Q: What does PBE give for ordered Cs0.5K0.5Br (space group P-3m1)?
A: The theoretical minimum direct band gap is 4.211 eV.

Task: estimate the PBE result for GaB4N3P2 (space group R3m).
Answer: theoretical minimum direct band gap 0.949 eV

Task: estimate the SCAN result for In2Ga3PAs4 (space group R3m).
Answer: theoretical minimum direct band gap 0.168 eV

Task: estimate the HSE03 result for zinc-blende GaP (space group F-43m).
Answer: theoretical minimum direct band gap 2.702 eV
Measurements on it find a smallest direct gap of 2.78 eV (zincblende, 300 K, at zone centre).

Task: estimate the PBE0@PBE result for HfSi3O8 (space group P2/m).
Answer: theoretical minimum direct band gap 4.492 eV

Q: What does GW (G0W0@PBEsol) give for orthorhombic SiS2 (space group Ibam)?
A: The theoretical minimum direct band gap is 4.809 eV.

Q: What does PBEsol+D3(BJ) give for zinc-blende GaAs (space group F-43m)?
A: The theoretical minimum direct band gap is 0.648 eV.
Measurements on it find a band gap of 1.43 eV (bulk).

Task: estimate the HSE03 result for Sc2O3 (space group R-3c).
Answer: theoretical minimum direct band gap 6.021 eV
In the lab, Sc2O3 (Ia-3) shows a band gap of 6.0 eV (approximate).

Q: What does vdW-DF-cx give for Ga2AlN3 (space group Cc) (-3% biaxial strain in the (001) plane)?
A: The theoretical minimum direct band gap is 2.571 eV.
As measured, Ga2AlN3 (alloy, P63mc) has a band gap of 4.09 eV (film, photoluminescence peak).

Q: What does B3LYP give for ScAlO3 (space group R3c) (at 4 GPa)?
A: The theoretical minimum direct band gap is 7.074 eV.

Q: What does HSE06 give for GaN (space group P63/mmc)?
A: The theoretical minimum direct band gap is 2.870 eV.
Experimentally, GaN (wurtzite, P63mc) has a band gap of 3.4 eV (optical).

Task: estimate the HSE06@PBE result for Sr2HfSnO6 (space group Fm-3m).
Answer: theoretical minimum direct band gap 5.808 eV

Q: What does HSE06@PBE give for LaLuAl2O6 (space group Imm2)?
A: The theoretical minimum direct band gap is 6.397 eV.

Q: What does PBEsol give for GaAl6N7 (space group R3m) (+3% biaxial strain in the (0001) plane, other dimensions held)?
A: The theoretical minimum direct band gap is 2.888 eV.

Q: What does LDA give for YGa2AlN4 (space group P2/m)?
A: The theoretical minimum direct band gap is 1.445 eV.

Q: What does PBE give for ordered Ga0.25Al0.75N (space group P-43m) (at 16 GPa)?
A: The theoretical minimum direct band gap is 3.492 eV.
As measured, Ga0.25Al0.75N (alloy, wurtzite, P63mc) has a band gap of 5.25 eV (film, 300 K, deep-UV photoluminescence).

Q: What does HSE06@PBE give for ordered In0.75Ga0.25P (space group P-43m) (+2.4% equibiaxial strain in (111), other strain components zero)?
A: The theoretical minimum direct band gap is 0.905 eV.
When In0.75Ga0.25P (P63mc) is measured, the band gap is 1.6 eV (nanostructure, 10 K, photoluminescence assigned to band-to-band emission).

Q: What does GFN1-xTB (tight binding) give for ordered Si0.5Ge0.5 (space group I-4m2) (+3% strain along the [110] axis, no transverse cell relaxation)?
A: The theoretical minimum direct band gap is 0.345 eV.

Q: What does HSE06@PBE give for SnCaHf2O6 (space group Amm2)?
A: The theoretical minimum direct band gap is 4.398 eV.

Task: estimate the LDA result for beta-CuI (space group P63mc).
Answer: theoretical minimum direct band gap 1.665 eV
When CuI (γ, zincblende, F-43m) is measured, the band gap is 3.12 eV (direct).

Q: What does HSE06 give for 4H-PbI2?
A: The theoretical minimum direct band gap is 2.839 eV.
Measurements on PbI2 (P63mc) find an optical gap of 2.55 eV (nanostructure, 4 nm, 4 K, exciton photoluminescence peak wavelength).

Q: What does PBE0@PBE give for ZnInAlO4 (space group Imma)?
A: The theoretical minimum direct band gap is 4.506 eV.

Q: What does PBEsol give for ordered In0.5Al0.5Sb (space group R3m) ((0001) biaxial strain, ε = -0.75%)?
A: The theoretical minimum direct band gap is 0.425 eV.

Task: estimate the HSE06@PBE result for Pb3HfZr2O9 (space group Cmmm).
Answer: theoretical minimum direct band gap 3.547 eV